DFT results

triclinic La27Pt17Ge in P1 | r2SCAN | theoretical energy gap 0.00 eV
GdVO4 in I41/a | r2SCAN | incompressibility 151 GPa; vs measured: GdVO4 (I41/amd): bulk modulus 114.6 GPa (powder, ultrasonic measurements)
Mg3Ag4In in R-3m, (11-20) surface | r²SCAN+rVV10 | WF 4.30 eV
cubic Nb3Al2C in P4_132 | r2SCAN | volume per atom 14.9 Å^3/atom
WRu2 in Cmcm, no spin | r2SCAN | volume per atom 14.3 Å^3/atom
monoclinic Ca3PbV12O32 in C2/m | HSE06 | theoretical energy gap 2.26 eV
hexagonal In2Bi in P6_3/mmc | LDA | incompressibility 48 GPa
Li2ZrTeO6 in R3 | HSE06 | theoretical E_g (direct) 5.27 eV | theoretical band gap with SOC 4.91 eV; vs measured: band gap 4.06 eV